{"formula": "Ag2In2SSe3", "sg": "C2, No. 5", "xc": "LDA", "V/N [Å³/atom]": 25.5}
{"formula": "anti-CdI2-type Ti2O", "case": "P = 6 GPa", "xc": "PET-OMat-S (machine-learned potential)", "V/N [Å³/atom]": 11.9}
{"formula": "Ho2NiRuO6", "sg": "P21/c", "xc": "PBE+U", "V/N [Å³/atom]": 11.4}
{"formula": "In4PN3", "sg": "P-43m, No. 215", "xc": "PBEsol", "V/N [Å³/atom]": 17.6}
{"formula": "copper zinc aluminum antimonide CuZnAlSb2", "sg": "Pmmm, No. 47", "xc": "LDA", "V/N [Å³/atom]": 20.3}
{"formula": "Li4GeSiSe6", "sg": "Cm", "xc": "PBE", "V/N [Å³/atom]": 24.0}
{"formula": "Bi4O4TeSe", "sg": "Cmmm, No. 65", "xc": "SevenNet-l3i5 (machine-learned potential)", "V/N [Å³/atom]": 20.0}
{"formula": "KLiTa2O6", "sg": "Cmmm", "xc": "MACE-MPA-0+D3(BJ) (machine-learned potential)", "V/N [Å³/atom]": 12.4}
{"formula": "AlYIn2O6", "sg": "P3m1", "case": "at 9 GPa", "xc": "PBEsol", "V/N [Å³/atom]": 11.2}
{"formula": "zinc tin oxide ZnSn5O6", "sg": "Cm, No. 8", "xc": "MACE-MPA-0 (machine-learned potential)", "V/N [Å³/atom]": 19.4}
{"formula": "hafnium titanium niobium nitride Hf2TiNbN4", "sg": "Pmn2_1, No. 31", "case": "-1% biaxial strain parallel to (001)", "xc": "PBE", "V/N [Å³/atom]": 10.8}
{"formula": "CsLiZnF4", "sg": "P4/mmm", "case": "at 4 GPa", "xc": "PBE", "V/N [Å³/atom]": 15.6}
{"formula": "platinum telluride PtTe", "sg": "R-3m, No. 166", "case": "+1% biaxial strain parallel to (0001)", "xc": "vdW-DF-cx", "V/N [Å³/atom]": 23.2, "experiment": "unstrained PtTe (R-3m): volume = 22.65 Å³/atom (diffraction)"}
{"formula": "TiMo", "sg": "Cmmm", "xc": "PBEsol", "V/N [Å³/atom]": 15.4}
{"formula": "LaYN2", "sg": "R-3m", "xc": "PBE", "V/N [Å³/atom]": 16.6}
{"formula": "zinc-blende GeC", "sg": "F-43m", "xc": "PET-OMAD-S+D3(BJ) (machine-learned potential)", "V/N [Å³/atom]": 11.7}
{"formula": "LiVF3", "sg": "P63/mmc", "xc": "PBEsol", "remark": "not the ground state", "V/N [Å³/atom]": 16.2}
{"formula": "platinum titanium silicide Pt6TiSi2", "sg": "P-6, No. 174", "case": "-3% biaxial strain parallel to (0001)", "xc": "r2SCAN", "V/N [Å³/atom]": 14.8}
{"formula": "GaAl3P2As2", "sg": "R3m, No. 160", "xc": "PBE+D3", "V/N [Å³/atom]": 21.9}
{"formula": "hafnium zirconium titanium oxide HfZrTi2O8", "sg": "P2, No. 3", "case": "uniaxial strain ∥ [010]: +1%", "xc": "r2SCAN", "V/N [Å³/atom]": 11.4}
{"formula": "Zn2SSe", "sg": "R3m, No. 160", "case": "P = 3 GPa", "xc": "PBE", "V/N [Å³/atom]": 20.9}
{"formula": "GeSnO4", "sg": "P2_1/m, No. 11", "xc": "SevenNet-0 (machine-learned potential)", "V/N [Å³/atom]": 12.6}
{"formula": "magnesium nickel phosphide MgNi2P", "sg": "Pnma, No. 62", "xc": "PBE", "V/N [Å³/atom]": 12.8}
{"formula": "barium lead oxide Ba2PbO4", "sg": "Pbam, No. 55", "xc": "RPBE", "V/N [Å³/atom]": 19.5, "experiment": "Ba2PbO4 (I4/mmm): volume = 17.44 Å³/atom (diffraction)"}
{"formula": "orthorhombic tridymite (SiO2)", "sg": "C222_1, No. 20", "case": "-1% biaxial strain parallel to (001)", "xc": "PET-OMAD-S (machine-learned potential)", "V/N [Å³/atom]": 15.0, "experiment": "unstrained SiO2 (C2221): volume = 15.08 Å³/atom (diffraction)"}
{"formula": "cadmium mercury selenide CdHgSe2", "sg": "R3m, No. 160", "xc": "PET-OMAD-S (machine-learned potential)", "V/N [Å³/atom]": 28.5}
{"formula": "Nb4CNS2", "sg": "P-3m1, No. 164", "xc": "PET-OMAD-S (machine-learned potential)", "V/N [Å³/atom]": 13.2}
{"formula": "FeCo6Pt intermetallic", "sg": "P4/mmm, No. 123", "case": "-0.75% biaxial strain parallel to (110)", "xc": "EAM (force field)", "V/N [Å³/atom]": 11.4}
{"formula": "WMoAl10 intermetallic", "sg": "P312, No. 149", "case": "P = 16 GPa", "xc": "PBE", "V/N [Å³/atom]": 13.9}
{"formula": "In2GaAlSbAs3", "sg": "Pmm2, No. 25", "case": "uniaxial strain ∥ [010]: -1%", "xc": "PBEsol", "V/N [Å³/atom]": 26.6}
{"formula": "titanium platinum selenide TiPt2Se6", "sg": "P-3m1, No. 164", "xc": "PBE+D3(BJ)", "V/N [Å³/atom]": 20.5}
{"formula": "lead zinc telluride PbZnTe2", "sg": "P-6m2, No. 187", "case": "P = 1.5 GPa", "xc": "PET-OMat-S+D3(BJ) (machine-learned potential)", "V/N [Å³/atom]": 33.6}